Q: What does r2SCAN+rVV10 give for InSeO3F (100) (space group No. 11) (8.4 Å thick film)?
A: The CBM depth below vacuum is 4.61 eV.

Experimentally, Mg2Si (Fm-3m) has a volume of 21.34 Å³/atom (diffraction).
Task: estimate the PET-OMat-S (machine-learned potential) result for Mg2Si (space group Fm-3m).
Answer: volume 21.5 Å³ per atom

Q: What does HISS give for C substituting for Ge in SnGeSi6 (space group Amm2) (1 in 4)?
A: The calculated widest gap in the density of states around EF is 0.606 eV and the calculated electronic gap between occupied and empty levels is 0.606 eV.

Q: What does SevenNet-0+D3(BJ) (machine-learned potential) give for scheelite ScVO4 (001) (13.2 Å thick film)?
A: The E_surf is 0.72 J m-2.

Q: What does r²SCAN give for Ru_Ag in 2H delafossite AgAlO2 (sublattice concentration 1/8) (remark: doubtful)?
A: The largest local magnetic moment (spin contribution) is 1.864 Bohr magnetons.

Task: estimate the r²SCAN result for Fe4IrAl5 (110) (space group No. 123) (6.1 Å thick film).
Answer: E_surf 1.77 J m-2

Task: estimate the r²SCAN result for the (100) surface of LaRu2SiAs (space group I4mm) (10.5 Å film).
Answer: mean nearest-neighbour (NN) spacing 2.493 Å, film thickness t from the outermost nuclear positions 8.782 Å and shortest interatomic contact 2.271 Å

Q: What does PBEsol give for CsKMg2SbAs (space group Imm2) (remark: doubtful)?
A: The direction-averaged optical dielectric constant is 7.476 and the orientationally averaged refractive index in the long-wavelength limit is 2.734.

Q: What does LDA give for LaCoPdP2 (space group No. 129)?
A: The calculated band gap is 0.00 eV.

Task: estimate the MACE-MPA-0 (machine-learned potential) result for V_Ag (q = 0) (site 3 of 3) in Ag5Al (space group No. 65) (Ag-rich environment, 36 atoms per supercell).
Answer: formation energy E_f 0.78 eV

Task: estimate the r²SCAN result for Hf_Nb in C14 NbCo2 (space group No. 194) (sublattice concentration 1/12).
Answer: unit-cell parameter a 4.803 Å, c-axis length 7.869 Å, average bond length at the dopant site (16 nearest neighbors) 2.861 Å and volume change per atom 0.039 %

Task: estimate the PBEsol result for Pd3S (space group No. 63).
Answer: DOS within ~0.4 eV of EF 0.544 states/eV per atom

Task: estimate the PBEsol result for Na4In3RhSe8 (space group No. 166).
Answer: bulk modulus K 45 GPa

Task: estimate the r²SCAN result for Y3AsS2 (100) (space group No. 71) (3.9 Å thick film).
Answer: mean nearest-neighbour (NN) spacing 2.634 Å, film thickness t from the outermost nuclear positions 2.507 Å and shortest interatomic contact 2.614 Å

Task: estimate the HSE06 result for a neutral H interstitial in MgZn2O3 (space group P-3m1) (48-atom cell, from the pure elements) (remark: doubtful: it includes the strain energy of another functional's geometry).
Answer: formation energy E_f 2.76 eV

Q: What does r²SCAN give for Mn substituting for V (site 2 of 2) in Ta3NbV2C6 (space group P3m1) (1 in 8) (remark: doubtful)?
A: The degree of spin polarisation around EF is 8.07 %, the total spin magnetic moment of the cell is 5.596 Bohr magnetons and the largest local magnetic moment (spin contribution) is 2.882 Bohr magnetons.